formula  symmetry  case  experiment  theory  volume per atom [Å³/atom]
CuAg  P-6m2  -  -  EAM (force field)  15
Ag<sub>3</sub>PO<sub>4</sub>  P-3m1  +1% uniaxial strain along [11-20]  unstrained Ag3PO4 (P-43n): volume = 13.68 Å³/atom (diffraction)  r2SCAN+D4  14
CaLaPd<sub>2</sub>Sb<sub>2</sub>  P-3m1  -  -  DFT-PBEsol  24
delta-Pd<sub>2</sub>Al<sub>3</sub>  -  -  -  LAK  16
InAl3As2Sb2  R3m  -  -  DFT (r2SCAN)  28
Cd2Si2P3Sb  C2  -  -  DFT (r2SCAN)  23
MgCd<sub>2</sub>Te<sub>3</sub>  P-3m1  -  -  DFT-PBEsol  27
Al<sub>4</sub>N<sub>3</sub>P  P-43m  +2.25% biaxial strain in the (001) plane  -  MS0  13
Pb<sub>4</sub>SSe<sub>2</sub>Te  R3m  -  -  DFT (r2SCAN)  30
tetragonal Sc4HfTiCo6  I4/mmm  -  -  DFT-PBEsol  14
Ag2CdO4  I41/a  -  -  SevenNet-0 (machine-learned potential)  13
SiC  P3m1  +1.5% uniaxial strain along [11-20]  unstrained SiC (R3m): volume = 10.34 Å³/atom (diffraction)  non-SCC DFTB (tight binding)  11
AlSiS  R-3m  at 4 GPa  -  rev-vdW-DF2  20
B8 BaO  -  +1.2% uniaxial strain along [1-100]  -  hybrid DFT (HSE06)  21
In<sub>3</sub>AlPAs<sub>3</sub>  Pmm2  at 4 GPa  -  DFT-PBEsol  25
Ta<sub>3</sub>NbPt  Cm  -  -  DFT-PBEsol  17
BaCa<sub>2</sub>Br<sub>6</sub>  P-31m  +1.2% uniaxial strain along [0001]  -  PET-OMat-S (machine-learned potential)  38
MgCdInBi  Pmmm  -1.6% uniaxial strain along [001]  -  r2SCAN+SOC  26
NiAlP  F-43m  -  -  DFT (LDA)  13
ZnCd<sub>2</sub>S<sub>2</sub>Se  P1  -  -  DFT (r2SCAN)  22
RbRhTe<sub>2</sub>  R-3m  -  -  PET-MAD-S 1.6 (machine-learned potential)  29
Mg3ZnO4  Pmm2  at 4 GPa  -  DFT-PBEsol  11
Sn2GeSi  Pmm2  +1.5% biaxial strain in the (001) plane  -  r2SCAN+D3(BJ)  28
MgTi2Pd3  P4/mmm  -  -  SOGGA  15